Benchmark for HoPO4 (I41/amd)

Lattice constant c
- calculated, HSE: 5.983 Å
- calculated, PBE0: 5.984 Å
- calculated, r2SCAN+rVV10: 5.986 Å
- calculated, optB86b-vdW: 6.022 Å
- calculated, LDA: 5.93 Å
- calculated, revTPSS: 5.999 Å
- calculated, r2SCAN0: 5.967 Å
- calculated, GGA-PBE: 6.033 Å
- calculated, LAK: 6.036 Å
- calculated, r²SCAN: 5.993 Å
- calculated, r2SCAN+D4: 5.984 Å
- calculated, GGA-PBEsol: 5.975 Å
- calculated, revPBE+D3: 6.03 Å
- calculated, rev-vdW-DF2: 6.025 Å
- expt.: 6.018 Å (xenotime, single crystal, single-crystal X-ray diffraction)

Bulk modulus
- calculated, HSE: 151 GPa
- calculated, PBE0: 152 GPa
- calculated, GGA-PBEsol: 155 GPa
- calculated, GGA-PBE: 138 GPa
- calculated, r²SCAN: 159 GPa
- calculated, HSE06+D3: 165 GPa
- calculated, LDA: 173 GPa
- calculated, MS2, Reuss's bound, as under hydrostatic pressure: 148 GPa
- calculated, B3LYP: 145 GPa
- calculated, BLYP: 131 GPa
- calculated, r2SCAN+D4: 163 GPa
- calculated, AM05: 147 GPa
- calculated, HSE06, Reuss's bound, as under hydrostatic pressure: 146 GPa
- calculated, PBE0, Reuss's bound, as under hydrostatic pressure: 147 GPa
- expt.: 152 GPa (zircon, single crystal, 300 K, high-pressure single-crystal XRD)

Lattice constant a
- calculated, rev-vdW-DF2: 6.877 Å
- calculated, PBE0: 6.879 Å
- calculated, GGA-PBEsol: 6.857 Å
- calculated, r²SCAN: 6.862 Å
- calculated, GGA-PBE: 6.945 Å
- calculated, vdW-DF2: 6.996 Å
- calculated, r2SCAN+D4: 6.842 Å
- calculated, RPBE: 7.036 Å
- calculated, optB86b-vdW: 6.875 Å
- calculated, BEEF-vdW: 6.956 Å
- calculated, LAK: 6.89 Å
- calculated, BLYP: 6.996 Å
- calculated, LDA: 6.776 Å
- calculated, HSE: 6.882 Å
- expt.: 6.901 Å (zircon)
- expt.: 6.882 Å (tetragonal)
- expt.: 6.877 Å (xenotime, single crystal, single-crystal X-ray diffraction)

Poisson's ratio
- calculated, r2SCAN+D3: 0.31
- calculated, revTPSS: 0.308
- calculated, GGA-PBE: 0.301
- calculated, rev-vdW-DF2: 0.309
- calculated, GGA-PBEsol: 0.309
- calculated, r2SCAN0: 0.308
- calculated, PBE+D3: 0.308
- calculated, PBE0: 0.304
- calculated, LDA: 0.316
- calculated, HSE06+D3: 0.311
- calculated, r²SCAN: 0.309
- calculated, HSE: 0.303
- calculated, SCAN: 0.344
- calculated, AM05: 0.305
- expt.: 0.299 (polycrystal, 98% dense)

Volume
- calculated, BLYP: 12.42 Å³/atom
- calculated, PBE0: 11.8 Å³/atom
- calculated, HSE: 11.81 Å³/atom
- calculated, RPBE: 12.51 Å³/atom
- calculated, GGA-PBE: 12.12 Å³/atom
- calculated, revTPSS: 11.88 Å³/atom
- calculated, GGA-PBEsol: 11.7 Å³/atom
- calculated, LDA: 11.35 Å³/atom
- calculated, r²SCAN: 11.76 Å³/atom
- calculated, optB86b-vdW: 11.86 Å³/atom
- calculated, r2SCAN+D4: 11.67 Å³/atom
- calculated, rVV10: 12.14 Å³/atom
- calculated, r2SCAN, at 300 K with vibrations: 11.85 Å³/atom
- calculated, B3LYP: 12.07 Å³/atom
- expt.: 11.86 Å³/atom (diffraction)